DFT results

When Al$_{4}$Ba$_{2}$Si$_{3}$As in P$\bar{4}$m2 is calculated with SG4, the volume is 21.5 Å³/atom. When rock salt cesium fluoride in Fm$\bar{3}$m (under biaxial strain of +1.5% in the (001) plane) is calculated with vdW-DF2, the volume is 28.8 Å³/atom. In experiments on unstrained CsF (Fm-3m), the volume is 27.11 Å³/atom (diffraction). When In$_{2}$AuAsTe$_{2}$ in I$\bar{4}$m2 is calculated with PBEsol+D3, the volume is 31.0 Å³/atom. We ran r2SCAN meta-GGA on post-perovskite magnesium metagermanate (under biaxial strain of -1% in the (100) plane) and found that its volume is 8.9 Å³/atom. Measurements on unstrained MgGeO3 (C2/c) find a volume of 10.88 Å³/atom (293 K, diffraction). When Zn$_{6}$Pd$_{3}$TiZr$_{2}$ in Imm2 is calculated with WC, the volume is 15.1 Å³/atom. When Y$_{2}$O$_{2}$ClBr in P4mm is calculated with HSE06 hybrid DFT (remark: doubtful: it relaxed to a cell whose proportions differ from the given one's by over 8%), the volume is 20.5 Å³/atom. We ran DFT (PBEsol) on BiPb$_{2}$Sr in P4/mmm (under biaxial strain of +0.8% in the (110) plane) and found that its volume is 30.9 Å³/atom. We ran PET-OMat-S (machine-learned potential) on Mo$_{2}$ZrN$_{3}$ in P4/mmm and found that its volume is 10.9 Å³/atom. When AgTiZr in I4mm (under uniaxial strain of +2% in the [100] direction) is calculated with r2SCAN meta-GGA, the volume is 19.3 Å³/atom. When VNbTaN$_{3}$ in P$\bar{6}$ is calculated with r2SCAN+SOC, the volume is 10.6 Å³/atom. When AlCuRu$_{2}$ in P4/mmm is calculated with DFT (PBEsol), the volume is 12.8 Å³/atom. We ran r2SCAN meta-GGA on Bi$_{2}$In$_{6}$SbTe$_{2}$Se in Cm and found that its volume is 29.1 Å³/atom. We ran vdW-DF3-opt2 on Mg2LaZn2 in Fmmm and found that its volume is 22.5 Å³/atom. When Pb$_{2}$Tl$_{2}$S$_{3}$ in C2/m is calculated with rVV10, the volume is 29.3 Å³/atom. We ran r2SCAN0 on rhombohedral gadolinium oxyfluoride and found that its volume is 13.7 Å³/atom. When Ge3Si in P-4m2 (at 4 GPa) is calculated with r2SCAN meta-GGA, the volume is 21.0 Å³/atom. When B$_{3}$AlP$_{3}$As in Pmm2 is calculated with DFT-LDA, the volume is 13.7 Å³/atom. We ran DFT (PBEsol) on Cs4H4S2TeSe in Cm and found that its volume is 32.7 Å³/atom. When Ag$_{2}$AcBS$_{4}$ in I222 (under uniaxial strain of -1.2% in the [100] direction) is calculated with r2SCAN meta-GGA, the volume is 20.1 Å³/atom. When RuW$_{4}$Ta in P$\bar{3}$m1 is calculated with rMS-RPBEl, the volume is 15.8 Å³/atom. When Pd$_{4}$V$_{3}$ in P6/mmm is calculated with HSE06 hybrid DFT, the volume is 14.0 Å³/atom. When tin(IV) fluoride in I$\bar{4}$3m is calculated with r2SCAN+D3(BJ) (remark: doubtful: two programs disagree under rVV10), the volume is 13.1 Å³/atom. In experiments on SnF4 (I4/mmm), the volume is 13.01 Å³/atom (diffraction). When cubic titanium disulfide (under biaxial strain of -2.25% in the (110) plane) is calculated with PET-MAD-S 1.6+D3(BJ) (machine-learned potential), the volume is 18.4 Å³/atom. In experiments on unstrained TiS2 (C2/m), the volume is 39.12 Å³/atom (diffraction). When MoV$_{2}$Nb in F$\bar{4}$3m is calculated with HSE06 hybrid DFT, the volume is 14.8 Å³/atom. When Fr$_{2}$PIBr$_{4}$ in I4mm is calculated with MS0, the volume is 43.1 Å³/atom. We ran DFT (PBEsol) on trigonal lithium hexafluorozirconate and found that its volume is 11.1 Å³/atom. Experiment gives it a volume of 11.12 Å³/atom (diffraction). When Rb5H4Cl in Immm is calculated with SOGGA, the volume is 28.4 Å³/atom. We ran r2SCAN meta-GGA on ZrScF$_{6}$ in Fm$\bar{3}$m and found that its volume is 17.5 Å³/atom. When La$_{2}$Zn$_{2}$GeSn in P$\bar{6}$m2 is calculated with PET-OMat-S (machine-learned potential), the volume is 25.0 Å³/atom. When ScLa$_{2}$SbTe$_{6}$ in Cm is calculated with r2SCAN+D3(BJ), the volume is 35.9 Å³/atom. When Mg3Sc3Zn2Al in P-62m is calculated with DFT (PBEsol), the volume is 19.6 Å³/atom. We ran PET-OMAD-S (machine-learned potential) on KF in Fm-3m (+1.6% biaxial strain in the (111) plane) and found that its volume is 19.0 Å³/atom. When unstrained KF (Fm-3m) is measured, the volume is 19.11 Å³/atom (diffraction).